Calculated properties

At the PBEsol level, YPd$_{2}$Al$_{3}$ in P6/mmm, hexagonal (+3% biaxial strain parallel to (10$\bar{1}$0), zero out-of-plane strain) (remark: without LO-TO splitting) shows a highest-frequency Γ mode without LO–TO splitting of 427 1/cm.
According to PBEsol, HfAgPtPd in Pmmm, orthorhombic (remark: without LO-TO splitting) has a highest-frequency Γ mode without LO–TO splitting of 194 1/cm.
At the PBEsol level, TiNbWN$_{3}$ in Cm, monoclinic (remark: without LO-TO splitting) shows a highest-frequency Γ mode without LO–TO splitting of 643 1/cm.
At the r2SCAN level, AuCuIn$_{2}$Se$_{4}$ in I$\bar{4}$, tetragonal (remark: without LO-TO splitting) shows a highest-frequency Γ mode without LO–TO splitting of 211 1/cm.
Experiment gives unstrained InP (zinc blende (B3), F-43m) a highest zone-centre phonon of 306.9 cm⁻¹ (confocal micro-Raman). According to Vashishta (force field), InP (+1.8% [001]/[110] shear strain) (remark: without LO-TO splitting) has a highest-frequency Γ mode without LO–TO splitting of 322 1/cm.
At the PBEsol level, AlSbO$_{4}$ in I$\bar{4}$, tetragonal (remark: without LO-TO splitting) shows a highest-frequency Γ mode without LO–TO splitting of 888 1/cm.
At the BEEF-vdW level, Pt2SSe3 in P-3m1 (remark: doubtful: it relaxed to a cell whose proportions differ from the given one's by over 8%; without LO-TO splitting) shows a highest-frequency Γ mode without LO–TO splitting of 301 1/cm.
At the PET-OMAD-S+D3(BJ) (machine-learned potential) level, SnCl$_{3}$ in C2/m, monoclinic (remark: without LO-TO splitting) shows a highest-frequency Γ mode without LO–TO splitting of 375 1/cm.
At the LDA level, La$_{2}$AsTe in P4/mmm, tetragonal (remark: without LO-TO splitting) shows a highest-frequency Γ mode without LO–TO splitting of 185 1/cm.
At the vdW-DF-cx level, K$_{2}$CuIrH$_{6}$ in P$\bar{3}$m1, trigonal (remark: without LO-TO splitting) shows a highest-frequency Γ mode without LO–TO splitting of 1935 1/cm.
At the PBEsol0 level, ottemannite (Sn$_{2}$S$_{3}$) (ε_[010] = +1.5%, uniaxial) (remark: without LO-TO splitting) shows a highest-frequency Γ mode without LO–TO splitting of 334 1/cm.
According to r2SCAN, Ba2MgTe2F2 in P-4m2 (remark: without LO-TO splitting) has a highest-frequency Γ mode without LO–TO splitting of 307 1/cm.